DFT results

A (110) surface slab of lead(II) sulfide (thickness ≈ 8 Å, Sn substituted for the outermost Pb) was studied in HSE, where its calculated direct gap Eg,dir equals 1.838 eV.

Within HSE06@PBE, a (11-20) slab of ZnCdMgTe3 (P3m1, No. 156) (d_slab = 6.8 Å) is found to have a calculated direct gap Eg,dir of 2.520 eV.

Within HSE06@PBE, a (110) slab of zinc-blende magnesium telluride (d_slab = 6.9 Å) is found to have a calculated direct gap Eg,dir of 3.126 eV. In experiments on bulk MgTe (zincblende, F-43m), the band gap is 3.4 eV (direct, low temperature).

The (11-20) surface of CdZrCSe (P3m1) (4.0 Å film) was studied in PBE0@PBE, where its calculated direct gap Eg,dir equals 2.864 eV.

Within GGA-PBEsol, a (110) slab of sphalerite zinc telluride (d_slab = 8.6 Å) is found to have a calculated direct gap Eg,dir of 1.861 eV. Experiment gives bulk ZnTe (sphalerite, F-43m) a band gap of 2.25 eV (at Γ).

A (11-20) slab of GaInN2 (P3m1, No. 156) (d_slab = 8.4 Å) was studied in revPBE+D3(BJ), where its calculated direct gap Eg,dir equals 0.825 eV. As measured, In0.5Ga0.5N (alloy, wurtzite, P63mc) has a band gap of 1.75 eV (film, 295 K, optical absorption).

A (010) slab of ZnMg3O4 (C2/m, No. 12) (d_slab = 7.5 Å) was studied in PBEsol+D3(BJ), where its calculated direct gap Eg,dir equals 1.424 eV.

A (001) slab of GeSiO4 (P21/c, No. 14) (d_slab = 9.4 Å) was studied in PBE0@PBE, where its calculated direct gap Eg,dir equals 5.147 eV.